DFT results

magnesium metagermanate ilmenite, [1-100] axis strained uniaxially by -1% by hybrid DFT (HSE06) → volume 10 Å³ per atom [experiment: unstrained MgGeO3 (R-3): volume = 9.67 Å³/atom (diffraction)]
Sn3S (No. 25) by PBEsol+D3(BJ) → volume 25 Å³ per atom
Sc4Hf2TlIn (P4/mmm), +1.5% biaxial strain in the (001) plane by DFT (r2SCAN) → volume 23 Å³ per atom
MgVF6 (No. 12) by MACE-MPA-0+D3(BJ) (machine-learned potential) → volume 14 Å³ per atom
SnHfGe2 (No. 26) by DFT (r2SCAN) → volume 24 Å³ per atom
ordered Li0.5Na0.5BiS2 (No. 10) by DFT-PBEsol → volume 22 Å³ per atom
MgIn2HfO6 (R-3), -1% uniaxial strain along [1-100] by PET-MAD-S 1.6 (machine-learned potential) → volume 12 Å³ per atom
C24H12Cl4N4O2S8 (No. 2) by r2SCAN+D3(BJ) → volume 13 Å³ per atom [experiment: volume = 13.26 Å³/atom (293 K, diffraction)]
phenanthrene (C14H10) by rVV10 → volume 9 Å³ per atom [experiment: volume = 10.09 Å³/atom (diffraction)]
PbGe3C2 (P3m1) by CHGNet 0.3.0 (machine-learned potential) (remark: doubtful: it relaxed to a cell whose proportions differ from the given one's by over 8%) → volume 19 Å³ per atom
C10H10F4N2Zn (No. 14) by r2SCAN+D3(BJ)-ATM → volume 9 Å³ per atom
LaCoSn6 (No. 123) by DFT-PBEsol → volume 26 Å³ per atom
Ag2HfSeO6 (No. 225) by hybrid DFT (HSE06) → volume 11 Å³ per atom
Fe5RhPd2 (No. 139) by MACE-MPA-0 (machine-learned potential) → volume 13 Å³ per atom
ZrNb2Ti3Ge2Si (Amm2), -1.2% biaxial strain in the (010) plane by DFT (r2SCAN) → volume 16 Å³ per atom
dimolybdenum nitride (No. 141), [110] axis strained uniaxially by +2.4% by MS1 → volume 12 Å³ per atom [experiment: unstrained Mo2N (I41/amd): volume = 11.76 Å³/atom (diffraction)]